YScIn2N4 (space group C2/m) by DD-PBE0 => computed smallest direct gap 2.887 eV
MgNa2SiSe4 (space group I-42m) by HISS+SOC => computed smallest direct gap 3.267 eV, directional harmonic mean hole mass ⟨1/mh*⟩⁻¹ 1.047 m_e
orthorhombic silicon disulfide by TASK => computed smallest direct gap 4.650 eV
trigonal Al₂As₃B (space group P3m1) by B3PW91 => computed smallest direct gap 1.630 eV
rhombohedral Al₂In₃P₅ (space group R3m) by r2SCAN+D3(BJ)-ATM => computed smallest direct gap 1.683 eV; vs experimental value: Al2In3P5 (alloy, P63mc): band gap 2.23 eV (nanostructure, 300 K, photoluminescence)
cubic Ca₃F₈Pb (space group Pm3̄m), (001) biaxial strain, ε∥ = +1.6%, ε⊥ = 0 by B3PW91 => computed smallest direct gap 7.401 eV
orthorhombic Al₂B₂InN₅ (space group Imm2), uniaxial [001] strain of -1.5% by DFT-LDA => computed smallest direct gap 2.331 eV
zinc-blende BP (space group F-43m), +2% uniaxial strain along [110] by B1WC => computed smallest direct gap 4.154 eV; vs experimental value: BP (F-43m): smallest direct gap 4.25 eV (film, photo- and electroreflectance)
wurtzite FH₄N, at 12 GPa by TPSSh => computed smallest direct gap 7.888 eV
orthorhombic CdPb₄Te₅ (space group Immm) by HSE06 hybrid DFT => computed smallest direct gap 1.320 eV
BaCaS2 (space group R-3m), -0.8% biaxial strain in the (0001) plane by DD-r2SCANH => computed smallest direct gap 4.273 eV
hexagonal MgSe₂Sn (space group P6₃mc) by HSE06 hybrid DFT => computed smallest direct gap 2.061 eV
hexagonal indium monosulfide (space group P6̄m2), cell parameters taken from InSe by PBEsol+D3 => computed smallest direct gap 0.403 eV; vs experimental value: unstrained InS (Pnnm): smallest direct gap 2.45 eV (single crystal, 290 K, electroreflectance)
orthorhombic Cu₄K₄S₃Se (space group Imm2), (010) in-plane biaxial strain of -2.4% by DFT (PBEsol) => computed smallest direct gap 0.319 eV
triclinic F₂NiO₂ (space group P1̄), uniaxial [010] strain of +1.2% by r2SCAN meta-GGA => computed smallest direct gap 1.007 eV
orthorhombic La₄O₄Se₃ (space group Amm2), (010) in-plane biaxial strain of -1.6% by HSE06 hybrid DFT => computed smallest direct gap 1.929 eV; vs experimental value: unstrained La4O4Se3 (Amm2): band gap 1.89 eV (diffuse reflectance)